First-principles data

Task: estimate the HISS result for the Al4Ir2LaPd(10-10) surface (R-3m) (4.9 Å film).
Answer: computed band-gap energy 0.00 eV

Task: estimate the DFT (PBEsol) result for the Au8SnZn2(100) surface (C2/m) (14.1 Å film).
Answer: computed band-gap energy 0.00 eV

Task: estimate the TM result for the PPdSr(11-20) surface (P6_3/mmc) (8.2 Å film).
Answer: computed band-gap energy 0.00 eV

Q: What does DFT (PBEsol) give for the Mg4NiSc5(101) surface (P4/mmm) (12.6 Å film)?
A: The computed band-gap energy is 0.00 eV.

Task: estimate the HSE06+D3 result for an isolated sheet of AlB3N2P2 (Cm) (2 layers).
Answer: computed band-gap energy 2.52 eV

Task: estimate the HSE06 hybrid DFT result for CdMg2Se5Zn2 (I-4m2).
Answer: computed band-gap energy 2.41 eV

Q: What does HSE06 hybrid DFT give for Ga2IrV4Zr (I4/mmm)?
A: The computed band-gap energy is 0.00 eV.

Task: estimate the HSE06 hybrid DFT result for Al4Co6CuNi (I4/mmm) (remark: doubtful: the cell isn't fully relaxed).
Answer: computed band-gap energy 0.00 eV

Q: What does r2SCAN+SOC give for the WC-type HfS(11-20) surface (8.4 Å film)?
A: The computed band-gap energy is 0.00 eV.

Task: estimate the LDA+SOC result for an isolated sheet of PtSSe3Zr (Cm) (2 layers).
Answer: computed band-gap energy 0.23 eV

Q: What does SOGGA give for NbTi (P4/mmm)?
A: The computed band-gap energy is 0.00 eV.

Task: estimate the DFT (PBEsol) result for the C3HfSi2(100) surface (Imm2) (8.0 Å film).
Answer: computed band-gap energy 0.79 eV

Task: estimate the r2SCAN meta-GGA result for AlCo2Ga3Hf2Ir4Ti4 (Fmm2).
Answer: computed band-gap energy 0.00 eV

Q: What does LC-ωPBE give for Br3IMgRb2 (C2/m)?
A: The computed band-gap energy is 9.48 eV.

Q: What does SOGGA give for the Sb2Se3(010) surface (P2_1/m) (8.0 Å film)?
A: The computed band-gap energy is 1.16 eV.
In the lab, bulk Sb2Se3 (phase not stated) shows a band gap of 1.2 eV (direct, approximate).

Task: estimate the HSE12+SOC result for InPdPtZr (F-43m).
Answer: computed band-gap energy 0.00 eV

Q: What does HSE06 hybrid DFT give for the EuGePt(001) surface (P2_13) (6.5 Å film)?
A: The computed band-gap energy is 0.00 eV.
Experiment gives bulk EuGePt (P213) a band gap of 0 eV (metallic, no gap).

Q: What does HSE06 hybrid DFT give for the (10-10) surface of Mg2Ge (P-62m) (18.5 Å film)?
A: The computed band-gap energy is 0.00 eV.
When bulk Mg2Ge (antifluorite, Fm-3m) is measured, the band gap is 0.54 eV (298 K).

Q: What does HSE06 hybrid DFT give for the Se3Sn2(0001) surface (R-3c) (6.5 Å film)?
A: The computed band-gap energy is 1.13 eV.

Task: estimate the r2SCAN0 result for LiCu3Cl4 (I-42m).
Answer: computed band-gap energy 3.92 eV

Q: What does HSE06 hybrid DFT give for the inverse perovskite Ba3GeO(001) surface (Pnma) (3.7 Å film)?
A: The computed band-gap energy is 0.20 eV.
When bulk Ba3GeO (orthorhombic inverse perovskite, Pnma) is measured, the band gap is 0.58 eV (ceramic, 300 K, diffuse reflectance).

Task: estimate the HSE06 hybrid DFT result for NiPdSi (P-62m).
Answer: computed band-gap energy 0.00 eV

Q: What does DFT-LDA give for the (010) surface of Tl3ClBr2 (Immm) (13.0 Å film)?
A: The computed band-gap energy is 2.63 eV.

Task: estimate the HSE06 hybrid DFT result for ScAg3AsPO8 (Cm).
Answer: computed band-gap energy 2.99 eV